[r²SCAN+rVV10] TaW2CN2 (0 1 0) [Amm2], film thickness 13.2 Å: work function Φ = 4.83 eV
[PBEsol] MoAs (1 1 0) [I4_1md], film thickness 7.1 Å: work function Φ = 4.38 eV
[r²SCAN] V2WC3 [P-62c], (10-10) surface, 12.8 Å film: work function Φ = 4.18 eV
[r²SCAN] MoCrAl [I4mm], (110) surface, 6.6 Å film (remark: doubtful): work function Φ = 4.88 eV
[PBEsol] LiMg2 (10-10) [P-3m1], film thickness 10.9 Å: work function Φ = 3.55 eV
[PBE] NbWMo [Fmm2], (010) surface, 4.5 Å film: work function Φ = 4.68 eV
[PBE] TiGeSi (0 0 1) [P2/c], film thickness 6.1 Å: work function Φ = 4.62 eV
[LDA] HfC, (110) surface slab, thickness ~10 Å, N replacing the outermost C atoms: work function Φ = 3.30 eV
[PBEsol] PdNiGe2 (1 0 0) [Pmn2_1], film thickness 5.3 Å: work function Φ = 4.36 eV
[PBEsol] WSiC2 (0 1 0) [Pmn2_1], film thickness 19.9 Å: work function Φ = 4.50 eV
[revPBE] Nb (1 1 0) [Im-3m], film thickness 7.0 Å: work function Φ = 4.44 eV; vs observed: work function 4.63 eV ((110) face)
[optB86b-vdW] fcc Ir (0 0 1), film thickness 11.5 Å: work function Φ = 5.78 eV; vs observed: work function 5.67 eV (fcc, single crystal, (001) face)